{"formula": "Zr6In2N", "sg": "Fm-3m", "xc": "DFT (LDA)", "near-Fermi-level density of states (DOS, window half-width ≈ 0.4 eV) [states/eV per atom]": 0.981}
{"formula": "ordered Ta0.375Nb0.625As0.375P0.625", "sg": "P1", "case": "bismuth incorporated on the phosphorus sublattice (next to 6 Nb), 1/10 substitution", "xc": "SG4", "remark": "doubtful: it includes the strain energy of another functional's geometry", "substitutional energy [eV]": 3.78}
{"formula": "LaCo4Si", "sg": "Cmmm", "xc": "DFT-r2SCAN", "remark": "doubtful", "spectral reflectance at 589 nm [%]": 60.65, "RI at 589 nm": 2.654, "optical extinction coefficient at a wavelength of 589 nm": 3.691, "RI at 193 nm": 1.530, "optical extinction coefficient at a wavelength of 193 nm": 1.903}
{"formula": "Y2IrPt3Al4", "sg": "P-4m2", "xc": "DFT-r2SCAN", "cell parameter a [Å]": 4.180, "unit cell dimension c [Å]": 10.36}
{"formula": "AcHgO6I", "sg": "P312", "case": "neutral interstitial fluorine, 27 atoms/cell", "xc": "B1WC", "remark": "doubtful", "net spin magnetic moment per cell [Bohr magnetons]": 0.248, "maximum site-projected spin moment [Bohr magnetons]": 0.033}
{"formula": "Ti2Pt2Pd", "sg": "P4/mbm", "case": "neutral missing palladium atom, 30 atoms/cell", "xc": "r2SCAN+SOC", "near-Fermi-level density of states (DOS, window half-width ≈ 0.4 eV) [states/eV per atom]": 0.663}
{"formula": "TaNbN", "sg": "Cm", "case": "sulfur incorporated on the nitrogen sublattice (site 2 of 2), 11.1% S substitution", "xc": "DFT-r2SCAN", "cell parameter a [Å]": 5.367, "unit cell dimension b [Å]": 9.298, "unit cell dimension c [Å]": 5.002, "mean dopant–neighbour distance over the 6 closest atoms [Å]": 2.320, "lattice volume change on a per-atom basis [%]": 3.520}
{"formula": "SrPbTeO6", "sg": "P312", "case": "neutral oxygen interstitial, supercell size: 27 atoms, reference: pure elements", "xc": "DFT-r2SCAN", "E_f [eV]": 1.38}
{"formula": "Hf3Si2", "sg": "P4/mbm", "case": "Sn substituting for Si, 1 in 12", "xc": "DFT-HSE06", "near-Fermi-level density of states (DOS, window half-width ≈ 0.4 eV) [states/eV per atom]": 0.507}
{"formula": "ordered GaP0.2As0.8", "sg": "I-4m2", "xc": "SCAN+rVV10", "remark": "doubtful: it includes the strain energy of another functional's geometry", "E_f [eV per atom]": -0.37}
{"formula": "AuCu3-type PuAl3", "case": "neutral missing aluminum atom, supercell size: 32 atoms, chemical potential limit: Pu-rich", "xc": "DFT-r2SCAN", "remark": "not the ground state; doubtful: it includes the strain energy of another functional's geometry", "E_f [eV]": 0.61}
{"formula": "NiSeS(001)", "sg": "P213", "case": "5.7 Å thin film", "xc": "DFT-PBEsol", "remark": "doubtful: the gap is so narrow that the bands may be crossed or inverted", "calculated direct gap Eg,dir [eV]": 0.299}
{"formula": "TaNbNi", "sg": "Fmmm", "xc": "PET-OMat-S (machine-learned potential)", "E_f [eV per atom]": -0.20}
{"formula": "La2Co7PtSi2", "sg": "C2/m", "xc": "DFT (LDA)", "remark": "doubtful: it includes the strain energy of another functional's geometry", "mixing energy relative to LaPt4Si and LaCo4Si in the Cmmm structure [meV per atom]": -44.36}
{"formula": "MnFe2Ni2(0001)", "sg": "R-3m", "case": "8.0 Å thin film", "xc": "r2SCAN+rVV10", "surface formation energy [J/m2]": 2.71}
{"formula": "ordered Ba0.5Ca0.5(110)", "sg": "P4/nmm", "case": "9.9 Å thin film", "xc": "DFT-r2SCAN", "near-Fermi-level density of states (DOS, window half-width ≈ 0.2 eV) [states/eV per atom]": 1.391}
{"formula": "BiGaTeO6", "sg": "P312", "lab value": "band gap = 3.49 eV (298 K, UV-vis diffuse reflectance)", "xc": "WC", "calculated largest Eg near the Fermi energy [eV]": 2.187, "calculated energy separation between the highest filled and lowest empty states [eV]": 2.187}
{"formula": "CdHg6SeTe6", "sg": "Imm2", "xc": "DFT-r2SCAN", "cell parameter a [Å]": 4.610, "unit cell dimension b [Å]": 32.24, "unit cell dimension c [Å]": 6.502, "ρ [g/cm³]": 7.426, "avg. NN distance rNN [Å]": 2.791, "average nearest-neighbor distance around Te (CN = 4) [Å]": 2.840}
{"formula": "Zn2MnPN4", "sg": "Fmm2", "case": "In substituting for Zn, 1 in 8", "xc": "DFT-HSE06", "remark": "doubtful: it includes the strain energy of another functional's geometry", "substitutional energy [eV]": 0.42}
{"formula": "TaNbPd", "sg": "P4/nmm", "xc": "MACE-MPA-0 (machine-learned potential)", "remark": "without LO-TO splitting", "maximum zone-center phonon frequency (no LO-TO splitting) [cm⁻¹]": 218}
{"formula": "CrRh(100)", "sg": "Cmmm", "case": "8.6 Å thin film", "xc": "DFT-PBEsol", "surface formation energy [J/m2]": 3.10}
{"formula": "MgVN2(11-20)", "sg": "R-3m", "case": "8.7 Å thin film", "xc": "DFT-PBEsol", "surface formation energy [J/m2]": 2.11}
{"formula": "VW", "sg": "P4/nmm", "xc": "DFT-r2SCAN", "near-Fermi-level density of states (DOS, window half-width ≈ 0.2 eV) [states/eV per atom]": 0.870, "mean Fermi speed [10⁵ m/s]": 5.002}
{"formula": "Cu2BiInSe4", "sg": "I-42m", "case": "neutral copper-on-indium antisite, 32 atoms/cell", "xc": "DFT-r2SCAN", "average outward relaxation of the first-neighbor shell around the defect [Å]": -0.190, "largest displacement magnitude among host-lattice atoms [Å]": 0.192}
{"formula": "MgLa2Cu3Zn4", "sg": "P-4m2", "case": "neutral copper-on-magnesium antisite, 40 atoms/cell", "xc": "DFT (LDA)", "near-Fermi-level density of states (DOS, window half-width ≈ 0.4 eV) [states/eV per atom]": 0.706}
{"formula": "InVSe2(11-20)", "sg": "P-6m2", "case": "4.9 Å thin film", "xc": "DFT (LDA)", "work function Φ [eV]": 4.88}
{"formula": "Hf5Te4(110)", "sg": "I4/m", "case": "22.5 Å thin film", "xc": "N12", "remark": "doubtful: it includes the strain energy of another functional's geometry", "surface formation energy [J/m2]": 0.56}
{"formula": "Sc2CrH6(111)", "sg": "Fm-3m", "case": "11.2 Å thin film", "xc": "HISS", "remark": "doubtful: it includes the strain energy of another functional's geometry", "surface formation energy [J/m2]": 1.10}
{"formula": "AgCuZnGeTe4", "sg": "I-4", "xc": "r2SCAN+SOC", "near-Fermi-level density of states (DOS, window half-width ≈ 0.4 eV) [states/eV per atom]": 0.131}
{"formula": "Na5AuBr4", "sg": "C2/m", "xc": "DFT-HSE06", "calculated electronic band gap [eV]": 3.38}
{"formula": "Ti2Pd2Sn(10-11)", "sg": "R-3m", "case": "3.7 Å thin film", "xc": "DFT-r2SCAN", "surface formation energy [J/m2]": 1.76}
{"formula": "MnAlSi", "sg": "P4/nmm", "xc": "DFT-r2SCAN", "total magnetic moment per atom [μ_B/atom]": 0.71}